PBEsol+D3 gives CuSe (space group P42/mmc) a volume of 19.8 Å³/atom. In experiments on CuSe (P63/mmc), the volume is 19.31 Å³/atom (diffraction).